compound  space group  case  method  remark  E$_{vac}$ − E$_F$ [eV]  measured
Ta$_2$HfV$_2$C$_5$  #71  (010)-oriented surface, 4.4 Å thick layer  r²SCAN  -  3.25  -
Sn$_2$TiSe$_6$  -  Al on the Sn site (AlSn) in a sheet, sublattice concentration 1/6  RPBE  -  5.76  -
TiZrCN  P4/mmm  (110) surface, 6.7 Å film  r²SCAN+rVV10  -  3.02  -
CoFe$_2$  #69  (010)-oriented surface, 9.9 Å thick layer  AM05  -  4.63  -
PdAu  R-3m  (10-10) surface, 5.7 Å film  revPBE  -  4.98  -
Ta2Si  -  (101) film, about 10 Å thick, with Ni for the outermost Si  r²SCAN  -  4.34  -
CdI2-type ferrous bromide  -  two-dimensional (2D) nanosheet, 1L nanosheet  GGA-PBE  -  5.10  -
PtTe  #166  two-dimensional (2D) nanosheet, 2L  PBE+D3(BJ)  -  4.58  -
Ni2GeSi  P21/m  (010) surface, 5.1 Å film  DFT-LDA  -  4.79  -
Mn3Ir  P63/mmc  (0001) surface, 6.0 Å film  vdW-DF-cx  doubtful  5.18  -
ordered CoGe$_{0.5}$Si$_{0.5}$  #4  (001)-oriented surface, 13.7 Å thick layer  TPSS  -  4.45  -
Cu$_3$Pt  #10  (100)-oriented surface, 4.2 Å thick layer  DFT-LDA  -  5.59  -
ordered NbAs$_{0.5}$P$_{0.5}$  #44  (010)-oriented surface, 5.1 Å thick layer  GGA-PBE  -  4.38  -
SnSi$_4$C$_3$Ge$_2$  #156  (11$\bar{2}$0)-oriented surface, 5.2 Å thick layer  PBE+D3(BJ)  -  4.73  -
oP10-iron tetraboride  -  (010)-oriented surface, 7.9 Å thick layer  WC  -  5.82  -
ordered RuGe$_{0.5}$Si$_{0.5}$  -  (100) thin film, approximately 10 Å thick, with Sn on the outermost Ge sites  r²SCAN  -  4.43  -
Al$_2$Ga$_2$PdGe  #160  (11$\bar{2}$0)-oriented surface, 4.3 Å thick layer  GGA-PBEsol  -  4.59  -
MnFeSSe  #160  (11$\bar{2}$0)-oriented surface, 3.5 Å thick layer  GGA-PBEsol  -  4.82  -
Ta$_3$ZrC$_4$  #11  (010)-oriented surface, 8.0 Å thick layer  r²SCAN  -  3.64  -
NbSSe  R3m  sheet, 2 layers  vdW-DF-cx  doubtful  5.86  -
ordered Zr$_{0.5}$Ti$_{0.5}$S  #99  (110)-oriented surface, 4.9 Å thick layer  GGA-PBEsol  -  3.44  -
niobium diarsenide (NbAs$_2$)  #139  (110)-oriented surface, 7.2 Å thick layer  GGA-PBEsol  -  4.49  -
NbH  I4/mmm  (001) surface, 7.9 Å film  DFT-LDA  -  3.40  -
C14 zirconium dialuminide  #194  (10$\bar{1}$0)-oriented surface, 13.7 Å thick layer  GGA-PBE  -  3.81  -
iron carbide (Fe$_3$C)  -  (100) thin film, approximately 8 Å thick, with Ru on the outermost Fe sites  r²SCAN  -  4.24  -
titanium monoxide (TiO)  -  (11$\bar{2}$0) thin film, approximately 8 Å thick, with Sn on the outermost Ti sites  MS2  -  3.85  -
MgZrRuIn  P4mm  (110) surface, 6.9 Å film  optB88-vdW  -  3.93  -
diindium tritelluride (In$_2$Te$_3$)  #166  two-dimensional (2D) nanosheet, 1L nanosheet  PBEsol+D3(BJ)  -  5.32  -
molybdenum diselenide (MoSe$_2$)  #11  two-dimensional (2D) nanosheet, 2L  DFT-LDA  doubtful: the result may have an error that comes from the set-up or the analysis  5.36  MoSe2 (hexagonal monolayer, P63/mmc): work function = 4.35 eV (monolayer, film, 300 K, UPS)
NiPtSi$_2$  #31  (100)-oriented surface, 7.0 Å thick layer  DFT-LDA  -  4.97  -
cobalt disilicide (CoSi$_2$)  -  (110) thin film, ~10 Å thick  GGA-PBEsol  -  4.78  -
CuAu-type BiNa  -  (110)-oriented surface, 19.2 Å thick layer  r²SCAN  -  3.11  -